orthorhombic MgGeN₂ (Pna2₁) was studied in LAK, where its volume per atom equals 12.0 Å³ per atom. tetragonal ordered SnS₀.₅Se₀.₅ (P4/mmm) was studied in DFT (PBEsol), where its volume per atom equals 25.7 Å³ per atom. Within DFT (PBE), InGaBN3 (Cm) is found to have a volume per atom of 10.8 Å³ per atom. hexagonal SrAg₅ (P6/mmm) was studied in RPBE, where its volume per atom equals 23.4 Å³ per atom. Experimentally, it has a volume of 21.29 Å³/atom (diffraction). tetragonal PtGeSeTe (P4/mmm) was studied in DFT (r2SCAN), where its volume per atom equals 21.3 Å³ per atom. Within DFT (LDA), monoclinic ordered GaSe₀.₇₅S₀.₂₅ (Cm) is found to have a volume per atom of 22.9 Å³ per atom. orthorhombic Y₂GaSn₂As (Amm2) was studied in MACE-MPA-0 (machine-learned potential), where its volume per atom equals 23.9 Å³ per atom. rhombohedral SrAl₂HfO₆ (R32) (under 12 GPa pressure) was studied in DFT (PBEsol), where its volume per atom equals 9.6 Å³ per atom. tetragonal HfO₂ ((110) biaxial strain, ε = -1.5%) was studied in revPBE, where its volume per atom equals 11.3 Å³ per atom. When unstrained HfO2 (P21/c) is measured, the volume is 11.53 Å³/atom (diffraction). Within PET-MAD-S 1.6 (machine-learned potential), trigonal Zr₂NbN₃ (P-3m1) ((0001) biaxial strain, ε = -2%) is found to have a volume per atom of 11.5 Å³ per atom. rhombohedral IrCu₂Al (R3m) (under 2.5 GPa pressure) was studied in DFT (PBEsol), where its volume per atom equals 12.5 Å³ per atom. Within rigid-ion Morse (force field), rhombohedral BaTiO₃ ((0001) biaxial strain, ε = -3%) (remark: doubtful) is found to have a volume per atom of 12.2 Å³ per atom. Measurements on unstrained BaTiO3 (R3m) find a volume of 12.85 Å³/atom (diffraction). rock-salt LaP was studied in DFT (PBEsol), where its volume per atom equals 26.8 Å³ per atom. Experiment gives it a volume of 27.18 Å³/atom (diffraction). Within PBE+D3, In2AlN3 (P3m1) is found to have a volume per atom of 14.2 Å³ per atom. hexagonal ordered W₀.₅Mo₀.₅S₂ (P-6m2) ((0001) biaxial strain, ε = +3%) was studied in GFN1-xTB (tight binding) (remark: doubtful: it relaxed to a cell whose proportions differ from the given one's by over 8%), where its volume per atom equals 18.2 Å³ per atom. Within SCAN, vacancy-ordered double perovskite Cs2SnCl6 (Fm-3m) (at 0.5 GPa) is found to have a volume per atom of 30.1 Å³ per atom. When Cs2SnCl6 (Fm-3m) at ambient pressure is measured, the volume is 30.77 Å³/atom (diffraction). InGa3B2N6 (P3m1) was studied in optB88-vdW, where its volume per atom equals 10.6 Å³ per atom. Within DFT (PBEsol), Hf7CN6 (R-3m) (-2% biaxial strain in the (0001) plane) is found to have a volume per atom of 11.2 Å³ per atom. orthorhombic ordered Ba₀.₅Sr₀.₅ZrO₃ (Pmm2) (ε_[001] = -3%, uniaxial) was studied in rigid-ion Morse (force field), where its volume per atom equals 14.3 Å³ per atom. monoclinic GeSn₂N₄ (P2₁/m) (ε_[001] = -1.5%, uniaxial) was studied in PET-OMat-S (machine-learned potential), where its volume per atom equals 15.6 Å³ per atom. tetragonal GdFe₄Al₈ (I4/mmm) ((001) biaxial strain, ε = -0.8%) was studied in MACE-MPA-0 (machine-learned potential), where its volume per atom equals 14.5 Å³ per atom. tetragonal Ca₄ZnO₅ (I4/mmm) (ε_[001] = +3%, uniaxial) was studied in PET-MAD-S 1.6+D3(BJ) (machine-learned potential), where its volume per atom equals 13.1 Å³ per atom. trigonal ordered Cd₀.₂₅Hg₀.₇₅S₀.₅Se₀.₅ (P3m1) was studied in Stillinger-Weber (force field), where its volume per atom equals 26.5 Å³ per atom. Within PET-OMat-S+D3(BJ) (machine-learned potential), monoclinic ordered WS₀.₇₅Se₁.₂₅ (Cm) (ε_[010] = +1.5%, uniaxial) is found to have a volume per atom of 19.2 Å³ per atom.